First-principles data

formula & symmetry & system & functional & ΔH_f [eV/atom] & measured \\
\hline
cubic LuNi4Sn & F-43m & - & r2SCAN & -0.36 & - \\
tetragonal OsRh2Ir2 & I4/mmm & - & r2SCAN & -0.01 & - \\
orthorhombic ordered Cs0.5Rb0.5PbF3 & Pmc21 & - & r2SCAN & -2.69 & - \\
NaCaVO4 & Cmcm & - & r2SCAN & -2.84 & - \\
Sr3PO4N & Cc & - & r2SCAN & -2.70 & - \\
BaErCuS3 & Cmcm & - & r2SCAN & -2.00 & - \\
tetragonal NpPt2Si2 & P4/nmm & - & r2SCAN & -1.02 & - \\
monoclinic HfO(TeO3) & P21/c & - & r²SCAN+rVV10 & -2.46 & - \\
orthorhombic LiYTiO4 & Pnma & - & r2SCAN & -3.29 & - \\
orthorhombic CeZr2Sb & Cmcm & - & r²SCAN+rVV10 & -0.69 & - \\
Ta3BBi & Cmcm & no spin & r²SCAN+rVV10 & -0.31 & - \\
rhombohedral Y2Al2C3 & R-3m & - & r2SCAN & -0.49 & - \\
rhombohedral CsScS2 & R-3m & - & r²SCAN+rVV10 & -2.01 & - \\
tetragonal Ir3Ga2Sn2 & I4/mmm & - & r2SCAN & -0.23 & - \\
orthorhombic LaPt & Pmma & - & r²SCAN+rVV10 & -1.12 & LaPt (Cmcm): formation enthalpy -199 kJ/mol (298 K, high temperature calorimetry) \\
rhombohedral Li2Nb8Rh7Pt2 & R-3m & - & r²SCAN+rVV10 & -0.32 & - \\
BaSr3Al8 & P4mm & - & r2SCAN & -0.28 & - \\
Sc2SnC & P63/mmc & - & r2SCAN & -0.78 & - \\
K4NaAlO4 & I-4 & - & r2SCAN & -1.85 & - \\
tetragonal ScAu4 & I4/m & - & r²SCAN+rVV10 & -0.58 & formation enthalpy -286.5 kJ/mol (high-temperature direct synthesis calorimetry) \\
tetragonal Sn8IF31 & P4mm & - & optB86b-vdW & -2.37 & - \\
antiperovskite lithium oxybromide & Pm-3m & - & r2SCAN & -1.85 & - \\
orthorhombic KAgCa2Cl6 & Cmcm & - & r²SCAN+rVV10 & -2.27 & - \\
rhombohedral potassium iodate & - & - & r2SCAN & -1.02 & KIO3 (P1): formation enthalpy -121.69 kcal/mol (298 K) \\
tetragonal Hf2Ga & I4/mcm & - & r²SCAN+rVV10 & -0.48 & - \\
MgNiAs & Pnma & - & r2SCAN & -0.50 & - \\
tetragonal CsCoSn4 & I4/mcm & - & PBE & -0.10 & - \\
tetragonal calcium nitride fluoride & I41/amd & - & r²SCAN+rVV10 & -2.32 & - \\
CuAlS2 & Pmc21 & - & r2SCAN & -0.96 & - \\
orthorhombic LaPd2Al & Pnma & - & r2SCAN & -0.91 & - \\
orthorhombic PbTiO4 & P21212 & - & r2SCAN & -2.08 & - \\
TiNbMoB6 & Cm & - & r2SCAN & -0.73 & - \\